Simulation summary

## LiAu3 (I4/mmm), +2.25% biaxial strain in the (001) plane
PET-MAD-S 1.6 (machine-learned potential) results
volume per atom: 16.8 Å^3/atom
experiment: unstrained LiAu3 (Pm-3m): volume 15.68 Å³/atom (diffraction)

## GdFePt (Imma), +1.2% biaxial strain in the (001) plane
PBE results
volume per atom: 18.1 Å^3/atom

## TaNbSe5 (Pm)
PBE results
volume per atom: 28.7 Å^3/atom

## NaLaW2Se8 (I-4)
PET-OMat-S (machine-learned potential) results
volume per atom: 28.8 Å^3/atom

## CuSeS (Pca21), +3% biaxial strain in the (001) plane
PBE results
volume per atom: 18.6 Å^3/atom

## ordered PbHf0.5Ti0.5O3 (P4mm), started as P4mm
LDA results
volume per atom: 13.0 Å^3/atom

## demicheleite-(Br) (bismuth thiobromide), +3.6% uniaxial strain along [010]
r2SCAN+D3(BJ) results
volume per atom: 27.7 Å^3/atom
experiment: unstrained BiSBr (Pnma): volume 26.00 Å³/atom (diffraction)

## β-tungsten diphosphide, -2.4% biaxial strain in the (001) plane
PBE results
volume per atom: 14.4 Å^3/atom
experiment: unstrained WP2 (Cmc21): volume 14.64 Å³/atom (diffraction)

## SnSSe (P3m1)
PBE+D3(BJ) results
volume per atom: 24.0 Å^3/atom

## ordered MoS0.5Se1.5 (P-6m2), -0.75% biaxial strain in the (0001) plane
PET-MAD-S 1.6+D3(BJ) (machine-learned potential) results
volume per atom: 19.7 Å^3/atom

## rock-salt RbBr (Fm-3m)
r2SCAN results
volume per atom: 41.5 Å^3/atom
experiment: volume 40.65 Å³/atom (diffraction)

## osmium monosilicide (OsSi) (P63/mmc), started as wurtzite
PET-OMAD-S (machine-learned potential) results
volume per atom: 17.1 Å^3/atom
experiment: OsSi (P213): volume 13.22 Å³/atom (diffraction)

## Cu3Au-type Pt3Sn, -2.25% biaxial strain in the (110) plane
r2SCAN results
volume per atom: 16.1 Å^3/atom
experiment: unstrained Pt3Sn (Pm-3m): volume 16.00 Å³/atom (diffraction)

## NiPd2Zn (P4/mmm)
MACE-MPA-0 (machine-learned potential) results
volume per atom: 13.9 Å^3/atom

## CoNi2Si6 (P-3m1)
PBEsol results
volume per atom: 12.7 Å^3/atom

## tungsten(IV) telluride (WTe2) (R3m)
rVV10 results
volume per atom: 26.8 Å^3/atom

## Sr2RuNbO6 (I4/m)
PBE results
volume per atom: 12.8 Å^3/atom

## Bi2FeAlSe6 (R3)
PBEsol results
volume per atom: 24.3 Å^3/atom

## AlGa2N3 (P3m1)
PBEsol results
volume per atom: 11.1 Å^3/atom

## 1T-HfSe2 (P-3m1)
LDA results
volume per atom: 23.3 Å^3/atom

## molybdenum (Mo)
EAM (force field) results
volume per atom: 15.6 Å^3/atom
experiment: volume 15.57 Å³/atom (diffraction)

## Ta4TiN5 (P-6m2)
r2SCAN results
volume per atom: 10.6 Å^3/atom

## BiSbI (Cm)
PET-OMAD-S+D3(BJ) (machine-learned potential) results
volume per atom: 31.3 Å^3/atom

## Hf3Nb3Al2C4 (P3m1), at 6 GPa
r2SCAN results
volume per atom: 13.9 Å^3/atom

## rock salt cadmium(II) telluride (Fm-3m), -1.5% biaxial strain in the (001) plane
r2SCAN results
volume per atom: 27.7 Å^3/atom
experiment: unstrained CdTe (F-43m): volume 34.01 Å³/atom (diffraction)

## copper thiogallate (CuGaS2) (Fdd2)
WC results
volume per atom: 18.6 Å^3/atom
experiment: CuGaS2 (I-42d): volume 18.75 Å³/atom (diffraction)

## ZrTa2C3 (Immm)
r2SCAN results
volume per atom: 11.7 Å^3/atom

## YCuOS (Pmm2), +0.8% biaxial strain in the (001) plane
r2SCAN results
volume per atom: 17.2 Å^3/atom

## indium monoarsenide (InAs) (P4/mmm)
PBEsol results
volume per atom: 23.1 Å^3/atom
experiment: InAs (F-43m): volume 27.79 Å³/atom (diffraction)

## Mg2Zn5O7 (R3m), at 16 GPa
rigid-ion Morse (force field) results
volume per atom: 10.8 Å^3/atom

## GaScAl2O6 (R3), +1% biaxial strain in the (0001) plane
PET-MAD-S 1.6 (machine-learned potential) results
volume per atom: 9.6 Å^3/atom

## CoCuNiSn (F-43m)
PBEsol results
volume per atom: 12.8 Å^3/atom